Computed values

Q: What does SevenNet-0 (machine-learned potential) give for CsAg2In2As3 [P-4m2] (biaxially strained by +1.5% in the (001) plane) (remark: without LO-TO splitting)?
A: The highest zone-center phonon frequency is 163 cm-1.

Task: estimate the DFT-LDA result for a free-standing 2D crystal of As (arsenic) (uniaxially strained in-plane by +3%, normal to a shortest lattice vector, remaining dimensions unchanged).
Answer: energy relative to the unstrained cell 2.858 meV/atom, uniaxial stress, positive in tension 0.762 N/m and hole mass (harmonic mean over directions) 0.059 m_e

Q: What does mBJ give for B20 cobalt monosilicide [P2_13] (biaxially strained by +1.5% in the (001) plane)?
A: The calculated band gap is 0.0 eV.

Task: estimate the r2SCAN meta-GGA result for HfMoSi2C4 [P3m1] (-1% biaxial strain in the (0001) plane).
Answer: energy relative to the unstrained cell 3.227 meV/atom and mean in-plane stress, positive in tension -4.209 GPa

Task: estimate the DFT (PBEsol) result for Ce2YScO6 [P3m1] (4 GPa).
Answer: volume 13 Å³/atom

Task: estimate the GFN1-xTB (tight binding) result for ordered PbSe0.25Te0.75 [R-3m] (biaxially strained by +2.4% in the (0001) plane).
Answer: volume 29 Å³/atom

Task: estimate the DFT (PBEsol) result for Sc2AlN3 [Immm] (remark: doubtful).
Answer: mean electron effective mass 0.29 m_e

Task: estimate the DFT (PBE) result for BaMnSb2 [I4/mmm].
Answer: largest spin moment on one atom 4.181 μB
As measured, it has an ordered moment of 3.95 μB (for Mn, at 4 K, by neutron diffraction, on a single crystal).